Ti2NbN3 (Cmcm) was studied in vdW-DF-cx, where its energy of formation equals -1.93 eV per atom.
Within PET-OMAD-S (machine-learned potential), Ag3Cu3Sn2 (Pm) (ε_[100] = +3%, uniaxial) is found to have a volume of 16.2 Å³ per atom.
Within DFT (PBEsol), NaLaTi2O6 (Amm2) (under biaxial strain of -2.4% in the (010) plane) is found to have a longest distance from Na to its first shell of neighbours of 2.797 Å and a strain normal to the (010) plane of 1.867 %.
In experiments on LaRu3Si2 (phase not stated) at ambient pressure, the band gap is 0 eV (a metal, no gap). LaRu3Si2 (P6/mmm) (at 4 GPa) was studied in DFT (PBEsol), where its calculated band gap equals 0.00 eV.
Within DFT (PBEsol), CoCu2Sn (P-6m2) (remark: not the ground state) is found to have an energy of formation of 0.46 eV per atom.
PdPtTe2 (P-3m1) was studied in PET-OMat-S (machine-learned potential) (remark: without LO-TO splitting), where its top optical phonon equals 153 cm⁻¹.
Pt2Pd2GeSi3 (Pm) (+3% shear strain between [100] and [010]) was studied in DFT (PBEsol), where its density of states within about 0.2 eV of the Fermi level equals 0.248 states/eV per atom, its energy relative to the unstrained cell equals 3.252 meV/atom and its shear stress equals 2.322 GPa.
Within PET-OMAD-S (machine-learned potential), TaMo (Cmmm) is found to have a bulk modulus of 218 GPa.
AlB7As8 (Imm2) was studied in LAK, where its mean electron mass equals 0.30 electron masses.
Ti4PdNi3Si4 (Pm) was studied in r2SCAN meta-GGA, where its density of states within about 0.4 eV of the Fermi level equals 0.461 states/eV per atom.
CdMn3Te4 (P-3m1) was studied in r2SCAN meta-GGA (remark: not the ground state; doubtful: it includes the strain energy of another functional's geometry), where its energy of formation equals -0.42 eV per atom.
Measurements on Mo2S3Se (alloy, P63/mmc) find an optical gap of 1.79 eV (1 layer, photoluminescence). Within GW (G0W0@LDA), Mo2S3Se (P3m1) (+1.5% uniaxial strain along [1-100]) (remark: doubtful) is found to have a calculated band gap of 1.11 eV.
When GaP (F-43m) is measured, the band gap is 2.26 eV (approximate). Within DFT-LDA, cubic GaP is found to have a calculated band gap of 1.42 eV.
Within PET-OMAD-S (machine-learned potential), TaP (I4_1md) (ε_[100] = -4.5%, uniaxial) is found to have an energy relative to the unstrained cell of 24.42 meV/atom and a uniaxial stress, positive in tension of -11.48 GPa.
CoAl (P6_3/mmc) was studied in DFT (PBE), where its net moment equals 0.31 μB per atom.
Within HSE06 hybrid DFT, BaPbTi2O6 (P4/mmm) (keeping the BaPbHf2O6 lattice) is found to have a calculated smallest direct gap of 2.861 eV.